First-principles data

PET-OMAD-S (machine-learned potential) gives α-CsPbBr₃ (sheared by +3.6% between the [110] and [001] axes) a ΔE vs. the undeformed cell of 0.494 meV atom⁻¹ and a shear component of the stress tensor of 0.118 GPa.
PBEsol predicts that Ti₄Mo₂CN (P3̄m1) has an electronic DOS in a window of about ±0.2 eV centered on the Fermi energy of 0.911 states/eV per atom.
PBEsol gives VMoN₂ (P3m1) ((0001) in-plane biaxial strain of -0.5%) an electronic DOS in a window of about ±0.2 eV centered on the Fermi energy of 0.399 states/eV per atom, a ΔE vs. the undeformed cell of 1.105 meV atom⁻¹ and an average in-plane normal stress (+ tensile, − compressive) of -3.720 GPa.
WC predicts that Bi2FeAlO6 (C2/m) has an electronic DOS in a window of about ±0.2 eV centered on the Fermi energy of 0.289 states/eV per atom and a spin polarization around the Fermi energy of -59.37 %.
PBE predicts that hcp Ru (P63/mmc) (at 4 GPa) has an electronic DOS in a window of about ±0.2 eV centered on the Fermi energy of 0.794 states/eV per atom and a mean carrier speed at the Fermi energy of 6.815 10⁵ m/s.
revTPSS predicts that Bi₂O₃ (P4₂/mcm) (remark: doubtful: it includes the strain energy of another functional's geometry) has a formation enthalpy of -1.13 eV atom⁻¹. As measured, Bi2O3 (P21/c) has a formation enthalpy of -573.9 kJ/mol.
PBEsol+D3 predicts that ZnSnO₃ (R32) (remark: doubtful: it includes the strain energy of another functional's geometry) has a formation enthalpy of -1.67 eV atom⁻¹.
PBE gives Sc3TaO7 (C2221) an effective mass of electrons of 1.52 m0.
PBE predicts that rutile SnO₂ (P4₂/mnm) ((001) in-plane biaxial strain of -3%) (remark: doubtful) has a frequency of the lowest Γ-point optical mode (negative values denote imaginary frequencies) of 74.53 cm^-1.
PBE gives HfZrN₂ (C2/m) (uniaxially strained by +1% along [100]) a V/N of 11.9 Å3/atom.
GFN1-xTB (tight binding) predicts that Si₃Ge₇ (Cm) (remark: without LO-TO splitting) has an ω_max(Γ) of 423 cm^-1.
PBE predicts that Zr₃Nb₂N₅ (R3̄m) (under 3 GPa pressure) has an electronic DOS in a window of about ±0.2 eV centered on the Fermi energy of 0.344 states/eV per atom.
MACE-MPA-0+D3(BJ) (machine-learned potential) gives W₃MoSe₆Te₂ (P3m1) ((0001) in-plane biaxial strain of +0.75%) a V/N of 21.8 Å3/atom.
PET-MAD-S 1.6 (machine-learned potential) predicts that W5Ge3 (P63/mcm) (+1.5% biaxial strain in the (0001) plane) has a V/N of 15.5 Å3/atom.
HSE06@PBE predicts that PbSbAsO6 (P-31c) (-2.4% biaxial strain in the (0001) plane) has a computed minimum vertical band gap of 3.986 eV.
PBEsol predicts that AgTaO3 (Pm-3m) (on the lattice of KTaO3) has a computed energy gap of 1.57 eV.
PBEsol predicts that AgInSe₂ (P4/nmm) ((001) in-plane biaxial strain of -3%) has an electronic DOS in a window of about ±0.2 eV centered on the Fermi energy of 0.221 states/eV per atom and an average in-plane normal stress (+ tensile, − compressive) of -0.726 GPa.
GFN1-xTB (tight binding) predicts that Co₂Ni₂GeSi₃ (Pm) has a V/N of 12.9 Å3/atom.
PBE predicts that RuNiBi₂ (P3̄m1) ((0001) in-plane biaxial strain of +1.6%) has a relative change in the (0001) interplanar spacing of -1.401 %.
PET-OMat-S (machine-learned potential) gives MgSc₂Ga₂ (P4/mbm) ((001) in-plane biaxial strain of +1%) (remark: doubtful: it relaxed to a cell whose proportions differ from the given one's by over 8%) a ΔE vs. the undeformed cell of 0.999 meV atom⁻¹ and an average in-plane normal stress (+ tensile, − compressive) of 0.778 GPa.
PBEsol gives cubic double perovskite Cs₂AgInBr₆ a V/N of 32.5 Å3/atom.
PBE predicts that a sheet of CuNi2I6 (remark: doubtful) has a net magnetic moment μ of 0.40 μB/atom.
PBEsol gives ferroelectric LiTaO₃ (R3c) a V/N of 10.5 Å3/atom. When it is measured, the volume is 10.56 Å³/atom (diffraction).
LDA predicts that HfTaSnS₆ (P3m1) (under 4 GPa pressure) has a computed energy gap of 0.00 eV.